Calculated properties

## Th2MoO5 (I4/m, no. 87)
HSE results
computed direct gap Eg^dir: 1.45 eV

## SiO2 (P-1, no. 2)
HSE results
computed direct gap Eg^dir: 7.48 eV
expt.: SiO2 (P42/mnm): optical gap = 8.75 eV (single crystal, 290 K, optical absorption threshold)

## Ag2HfI6 (Fdd2, no. 43)
HSE results
computed direct gap Eg^dir: 2.57 eV

## AgS3 (C2, no. 5)
HSE results
computed direct gap Eg^dir: 1.82 eV
computed E_gap with SO coupling: 1.75 eV

## ordered In0.5Ga0.5Te (P-3m1, no. 164)
HSE results
computed direct gap Eg^dir: 1.01 eV
computed E_gap with SO coupling: 0.75 eV

## Na7O2(PO4) (Pna21, no. 33)
HSE results
computed direct gap Eg^dir: 3.70 eV

## MnHfN2 (Pna21, no. 33)
HSE results
computed direct gap Eg^dir: 3.30 eV
computed E_gap with SO coupling: 2.52 eV
volumetric mass density: 7.75 g/cm3
energy relative to competing phases: 52 meV/atom

## ordered Mg0.75Cd0.25O (I4/mmm, no. 139)
HSE results
computed direct gap Eg^dir: 4.73 eV
computed E_gap with SO coupling: 2.80 eV

## PbBiAl2O5F (P4/m)
HSE results
computed direct gap Eg^dir: 3.01 eV

## Cs2LiCuTeSe (P4/nmm, no. 129)
r²SCAN+rVV10 results
computed direct gap Eg^dir: 0.59 eV

## Zn4PS2Cl (I-42m, no. 121)
HSE results
computed direct gap Eg^dir: 2.99 eV
volumetric mass density: 3.86 g/cm3
energy relative to competing phases: 21 meV/atom

## SbF5 (C2/c, no. 15)
HSE results
computed direct gap Eg^dir: 6.45 eV
computed E_gap with SO coupling: 6.31 eV

## K2Zn3H8 (P21/c, no. 14)
HSE results
computed direct gap Eg^dir: 4.70 eV

## CdAl2SnN4 (Pc, no. 7)
HSE results
computed direct gap Eg^dir: 2.61 eV

## Sc(SH)S (P3m1, no. 156)
HSE results
computed direct gap Eg^dir: 3.83 eV

## Rb11SbTe4 (I4/m, no. 87)
HSE results
computed direct gap Eg^dir: 1.29 eV
computed E_gap with SO coupling: 1.14 eV